With r2SCAN, we obtain for Mg₄CdSe₅ (R3m) a lattice parameter a of 4.233 angstrom, a c lattice constant of 51.80 angstrom, a D_calc of 3.746 g/cm3 and an average nearest-neighbor distance of 2.581 angstrom.
Calculations on Al₅P₃Sb₂ (R3m) (-4.5% isotropic strain within the (101̄0) plane) with r2SCAN yield a lattice parameter a of 4.119 angstrom, a c lattice constant of 47.80 angstrom, a D_calc of 3.484 g/cm3, an average nearest-neighbor distance of 2.389 angstrom, a shortest P–neighbor distance in the first coordination shell of 2.308 angstrom and a longest center-to-vertex distance in the P coordination polyhedron of 2.452 angstrom.
With r2SCAN+D3(BJ), we obtain for Hf₃S₃SeTe₂ (P31m) a lattice parameter a of 6.516 angstrom, a c lattice constant of 6.328 angstrom, a D_calc of 6.893 g/cm3, an average nearest-neighbor distance of 2.630 angstrom, a shortest Te–neighbor distance in the first coordination shell of 2.880 angstrom and a longest center-to-vertex distance in the Te coordination polyhedron of 2.880 angstrom.
Calculations on Sr₂Cu₂MgO₂Se₂ (I4/mmm) with r2SCAN yield a lattice parameter a of 4.060 angstrom, a c lattice constant of 18.29 angstrom, a D_calc of 5.688 g/cm3 and an average nearest-neighbor distance of 2.367 angstrom.
Calculations on BaTiAs2 (P63/mmc) (+3.6% biaxial strain in the (0001) plane) with r2SCAN yield a lattice parameter a of 4.107 angstrom, a c lattice constant of 14.09 angstrom, a D_calc of 5.409 g/cm3, an average nearest-neighbor distance of 2.840 angstrom, a shortest As–neighbor distance in the first coordination shell of 2.703 angstrom and a longest center-to-vertex distance in the As coordination polyhedron of 2.703 angstrom.
Calculations on wurtzite magnesium oxide (P6₃mc) with r2SCAN yield a lattice parameter a of 3.284 angstrom, a c lattice constant of 5.024 angstrom, a D_calc of 2.852 g/cm3, an average nearest-neighbor distance of 1.968 angstrom and a mean separation ⟨d⟩ between magnesium and its 4 closest neighbors of 1.972 angstrom. As measured, MgO (periclase, Fm-3m) has a density of 3.58 g/cm³ (298 K).
With r2SCAN, we obtain for CsRbK₂Cd₄As₄ (C2/m) (+2.4% axial strain in the [001] direction) a lattice parameter a of 22.65 angstrom, a lattice parameter b of 4.519 angstrom, a c lattice constant of 8.071 angstrom, a D_calc of 4.503 g/cm3, an average nearest-neighbor distance of 2.995 angstrom and a shortest Rb–neighbor distance in the first coordination shell of 3.788 angstrom.
Calculations on alpha-O (C2/m) with rVV10 (remark: doubtful) yield a lattice parameter a of 4.117 angstrom, a lattice parameter b of 5.304 angstrom, a c lattice constant of 3.360 angstrom, an average nearest-neighbor distance of 1.227 angstrom, a shortest O–neighbor distance in the first coordination shell of 1.227 angstrom and a longest center-to-vertex distance in the O coordination polyhedron of 1.227 angstrom.
With r2SCAN+rVV10, we obtain for chromium hexafluoride (R3̄) (pressure: 4 GPa) a lattice parameter a of 4.525 angstrom, a D_calc of 3.741 g/cm3, an average nearest-neighbor distance of 1.722 angstrom, a shortest Cr–neighbor distance in the first coordination shell of 1.722 angstrom and a longest center-to-vertex distance in the Cr coordination polyhedron of 1.722 angstrom.
Calculations on gallium niobate (C2/m) with HSE06 yield a lattice parameter a of 12.48 angstrom, a lattice parameter b of 3.784 angstrom, a c lattice constant of 6.606 angstrom, a D_calc of 5.068 g/cm3, an average nearest-neighbor distance of 1.876 angstrom and a conventional-cell β of 107.9 °. In experiments on it, a = 12.66, b = 3.792, c = 6.615 Å (diffraction, on the paper's own axes).
With PBEsol, we obtain for In₃BiTe₂ (C2/m) a lattice parameter a of 7.519 angstrom, a lattice parameter b of 4.343 angstrom, a c lattice constant of 10.79 angstrom, a D_calc of 7.621 g/cm3, an average nearest-neighbor distance of 3.083 angstrom and a mean separation ⟨d⟩ between bismuth and its 6 closest neighbors of 3.081 angstrom.
With r2SCAN, we obtain for HfRhNiCu (Pmmm) a lattice parameter a of 3.596 angstrom, a lattice parameter b of 3.886 angstrom, a c lattice constant of 3.952 angstrom, a D_calc of 12.14 g/cm3 and an average nearest-neighbor distance of 2.647 angstrom.
With r2SCAN, we obtain for Ta₃In (P4/mmm) (+0.8% axial strain in the [001] direction) a lattice parameter a of 3.424 angstrom, a c lattice constant of 6.404 angstrom, a D_calc of 14.55 g/cm3, an average nearest-neighbor distance of 2.868 angstrom, a shortest In–neighbor distance in the first coordination shell of 2.978 angstrom and a longest center-to-vertex distance in the In coordination polyhedron of 3.424 angstrom.
With r2SCAN, we obtain for Ba₂ZnAl₇ (P4̄m2) a lattice parameter a of 4.535 angstrom, a c lattice constant of 11.36 angstrom, a D_calc of 3.759 g/cm3 and an average nearest-neighbor distance of 2.861 angstrom.
Calculations on calcium peroxide (C2/c) with r2SCAN yield a lattice parameter a of 7.102 angstrom, a lattice parameter b of 3.568 angstrom, a c lattice constant of 6.706 angstrom, a D_calc of 3.214 g/cm3, an average nearest-neighbor distance of 1.800 angstrom and a conventional-cell β of 118.8 °. In experiments on CaO2 (I4/mmm), the density is 3.23 g/cm³.
With HSE06+D3, we obtain for antimony trifluoride (Ama2) (pressure: 1 GPa) a lattice parameter a of 7.054 angstrom, a lattice parameter b of 7.295 angstrom, a c lattice constant of 4.890 angstrom, a D_calc of 4.719 g/cm3, an average nearest-neighbor distance of 1.976 angstrom and a shortest F–neighbor distance in the first coordination shell of 1.976 angstrom. Experimentally, SbF3 (Ama2) has a = 7.26, b = 7.46, c = 4.95 Å (diffraction, on the paper's own axes). Experimentally, SbF3 (orthorhombic, Ama2) at ambient pressure has a density of 4.379 g/cm³ (294 K).
With r2SCAN, we obtain for cubic indium nitride (pressure: 5 GPa) a lattice parameter a of 4.944 angstrom, a D_calc of 7.080 g/cm3, an average nearest-neighbor distance of 2.141 angstrom, a shortest N–neighbor distance in the first coordination shell of 2.141 angstrom, a longest center-to-vertex distance in the N coordination polyhedron of 2.141 angstrom and a ΔV/V_0 of -3.261 %. As measured, InN (3C, F-43m) at ambient pressure has a = 4.98 Å (298 K). As measured, InN (cubic, F-43m) at ambient pressure has a density of 6.97 g/cm³ (X-ray).
Calculations on RaSnF₆ (R3̄) with r2SCAN yield a lattice parameter a of 7.539 angstrom, a c lattice constant of 7.532 angstrom, a D_calc of 6.165 g/cm3, an average nearest-neighbor distance of 2.087 angstrom, a shortest Ra–neighbor distance in the first coordination shell of 2.864 angstrom and a longest center-to-vertex distance in the Ra coordination polyhedron of 2.991 angstrom.
With r2SCAN, we obtain for Al₈P₇As (R3m) a lattice parameter a of 3.891 angstrom, a c lattice constant of 76.26 angstrom, a D_calc of 2.529 g/cm3 and an average nearest-neighbor distance of 2.376 angstrom.
With r2SCAN+rVV10, we obtain for HfWMo₂Te₈ (C2) a lattice parameter a of 7.252 angstrom, a lattice parameter b of 12.48 angstrom, a c lattice constant of 7.327 angstrom, a D_calc of 8.148 g/cm3, an average nearest-neighbor distance of 2.742 angstrom and a conventional-cell β of 104.5 °.
With PBEsol, we obtain for In₂IBr (C2/m) a lattice parameter a of 10.79 angstrom, a lattice parameter b of 5.405 angstrom, a c lattice constant of 11.31 angstrom, a D_calc of 4.779 g/cm3, an average nearest-neighbor distance of 2.825 angstrom and a conventional-cell β of 113.1 °.
Calculations on α-cristobalite silica (P4₁2₁2) (+3% axial strain in the [001] direction) with HSE06 yield a lattice parameter a of 5.087 angstrom, a c lattice constant of 7.296 angstrom, a D_calc of 2.114 g/cm3, an average nearest-neighbor distance of 1.608 angstrom, a shortest O–neighbor distance in the first coordination shell of 1.608 angstrom and a longest center-to-vertex distance in the O coordination polyhedron of 1.609 angstrom. As measured, unstrained SiO2 (low cristobalite, P41212) has a density of 2.3 g/cm³ (296 K). As measured, unstrained SiO2 (tetragonal, P43212) has a = 4.971, c = 6.918 Å.
With r2SCAN, we obtain for Cu2CdSnSTe3 (Cm) a lattice parameter a of 8.594 angstrom, a lattice parameter b of 8.615 angstrom, a c lattice constant of 7.339 angstrom, a D_calc of 5.781 g/cm3, an average nearest-neighbor distance of 2.471 angstrom and a conventional-cell β of 125.2 °.
Calculations on Ag2HgSnS2Te2 (Fmm2) with r2SCAN yield a lattice parameter a of 8.495 angstrom, a lattice parameter b of 8.901 angstrom, a c lattice constant of 12.34 angstrom, a D_calc of 6.084 g/cm3 and an average nearest-neighbor distance of 2.583 angstrom.
With HSE06+D3, we obtain for IBr₃ (P1̄) a lattice parameter a of 5.829 angstrom, a lattice parameter b of 6.412 angstrom, a c lattice constant of 8.879 angstrom, a D_calc of 3.946 g/cm3, an average nearest-neighbor distance of 2.609 angstrom and a shortest Br–neighbor distance in the first coordination shell of 2.523 angstrom.
Calculations on Pb3ZrTi2O9 (P4mm) with HSE06 yield a lattice parameter a of 3.900 angstrom, a c lattice constant of 13.60 angstrom, a D_calc of 7.648 g/cm3 and an average nearest-neighbor distance of 2.015 angstrom.
With PBEsol, we obtain for Cs2TiF4Cl2 (C2/m) (-1.6% biaxial strain in the (001) plane) a lattice parameter a of 11.07 angstrom, a lattice parameter b of 6.743 angstrom, a D_calc of 3.262 g/cm3, an average nearest-neighbor distance of 2.242 angstrom, a shortest F–neighbor distance in the first coordination shell of 1.854 angstrom and a longest center-to-vertex distance in the F coordination polyhedron of 1.854 angstrom.
Calculations on GdScO3 (Pnma) (-3% uniaxial strain along [001]) with PBEsol yield a lattice parameter a of 5.765 angstrom, a lattice parameter b of 7.986 angstrom, a c lattice constant of 5.283 angstrom, a D_calc of 6.833 g/cm3, an average nearest-neighbor distance of 2.104 angstrom and a shortest Gd–neighbor distance in the first coordination shell of 2.228 angstrom. In the lab, GdScO3 (orthorhombic perovskite, Pnma) shows a = 5.745, b = 7.931, c = 5.481 Å (Pnma setting, powder X-ray diffraction, on the paper's own axes). In the lab, unstrained GdScO3 (perovskite, Pnma) shows a density of 6.638 g/cm³ (from unit-cell volume).
With r2SCAN, we obtain for CdIn₄Sb₄Se (R3m) a lattice parameter a of 4.595 angstrom, a c lattice constant of 55.89 angstrom, a D_calc of 5.545 g/cm3 and an average nearest-neighbor distance of 2.776 angstrom.
With r2SCAN, we obtain for FeCu4S4 (I-42m) a lattice parameter a of 5.334 angstrom, a c lattice constant of 10.53 angstrom, a D_calc of 4.860 g/cm3, an average nearest-neighbor distance of 2.290 angstrom, a shortest S–neighbor distance in the first coordination shell of 2.283 angstrom and a longest center-to-vertex distance in the S coordination polyhedron of 2.303 angstrom.
With r2SCAN, we obtain for MgCN2 (C2/m) a lattice parameter a of 5.638 angstrom, a lattice parameter b of 3.254 angstrom, a c lattice constant of 5.075 angstrom, a D_calc of 2.472 g/cm3, an average nearest-neighbor distance of 1.467 angstrom and a mean separation ⟨d⟩ between carbon and its 2 closest neighbors of 1.226 angstrom.
With HSE06+D3, we obtain for scandium(III) selenide (R3̄m) a lattice parameter a of 3.856 angstrom, a c lattice constant of 28.57 angstrom, a D_calc of 4.425 g/cm3 and an average nearest-neighbor distance of 2.645 angstrom. Experiment gives Sc2Se3 (Sc2S3 type, orthorhombic, Fddd) a density of 4.55 g/cm³ (298 K).